Computed values

formula, space group, case, experiment, theory, remark, V/N [Å^3/atom]
orthorhombic Fe4Ni, Fmmm, -2% biaxial strain in the (001) plane, -, EAM (force field), -, 11.4
CaMg2Bi2, P-3m1, -, "volume = 29.57 Å³/atom (173 K, diffraction)", PBE+D3(BJ), -, 29.6
NiAg2Al3, P4/mmm, -1.5% biaxial strain in the (001) plane, -, PBE, -, 15.1
W5Mo2N7, P-6m2, at 4 GPa, -, r²SCAN, -, 10.1
La2FeAlO6, P4/mmm, at 3 GPa, -, PBEsol, -, 10.7
trigonal S, P3_121, -, S (Fddd): volume = 25.32 Å³/atom (diffraction), PBE, doubtful: it relaxed to a cell whose proportions differ from the given one's by over 8%, 32.8
tetragonal NbW3, P4/mmm, -, -, PBEsol, -, 16.0
tetragonal KScAg4O4, I-4m2, at 5 GPa, -, r²SCAN, -, 14.5
tetragonal AlNO4, I-4, -, -, LDA, -, 10.1
tetragonal ordered Ga0.8Al0.2P0.2As0.8, I-4m2, -, -, PBEsol, -, 22.2
hexagonal WZrS2Te2, P-6m2, +1.5% biaxial strain in the (0001) plane, -, rVV10, -, 25.0
trigonal ordered Sn0.25Ge0.75, P3m1, -, -, LDA, -, 24.9
perovskite Ti3AlN, -, -, -, PBEsol, -, 13.6
orthorhombic RbGdSiSe4, P2_12_12_1, -, -, PBE+U, -, 30.8
hexagonal LuRuB, P-62m, +1% biaxial strain in the (0001) plane, -, PET-OMAD-S (machine-learned potential), -, 13.8
cubic CsW2O6, Fd-3m, -, -, PET-OMat-S (machine-learned potential), -, 16.1